DFT results

Experiment gives CuScO2 (3-layer polytype, R-3m) an optical gap of 3.88 eV (powder, UV-vis absorption spectra). According to HSE, CuScO2 (space group Fdd2) has a calculated bandgap of 3.63 eV. At the r2SCAN+SOC level, Ag3Bi2 (space group C2/m) (on the lattice of Ag3In2) shows a calculated bandgap of 0.00 eV. At the HSE level, BaIrSnO6 (space group P312) shows a calculated bandgap of 1.34 eV. At the GGA-PBEsol level, CdZn5SSe5 (space group P3m1) shows a calculated bandgap of 1.18 eV. According to HSE, Cu2In2S3Te (space group C2) (under 4 GPa) has a calculated bandgap of 1.31 eV. At the HSE level, Cu4IrNiAl6 (space group P4mm) shows a calculated bandgap of 0.00 eV. According to GGA-PBEsol, TiRuFeAl (space group F-43m) has a calculated bandgap of 0.00 eV. At the DFT-LDA level, C29H23OP (space group Cc) (under 1 GPa) shows a calculated bandgap of 3.40 eV. According to HISS+SOC, Hf2WAl2Ga (space group C2/m) (shear strain of +4.5% between the [001] and [010] directions) has a calculated bandgap of 0.00 eV. At the HSE level, ScB3N4 (space group Cm) shows a calculated bandgap of 2.39 eV. According to r²SCAN, LaMnAl6 (space group P4/mmm) (ferromagnetically ordered) has a calculated bandgap of 0.00 eV. According to B3PW91, BaSrSnS4 (space group I4mm) has a calculated bandgap of 1.51 eV. At the GGA-PBEsol level, Sc3CoIn2 (space group P4/mmm) (at 10 GPa) shows a calculated bandgap of 0.00 eV. According to TPSS, Ga3Al2N3Sb2 (space group Cm) has a calculated bandgap of 0.00 eV. According to GGA-PBEsol, Cu3TaS3Te (space group R3m) (+1% uniaxial deformation along [1-100]) has a calculated bandgap of 1.52 eV. At the HSE06+D3(BJ) level, C14H6Br2O2 (space group P-1) (at 8 GPa) (remark: doubtful: the cell isn't fully relaxed) shows a calculated bandgap of 1.71 eV.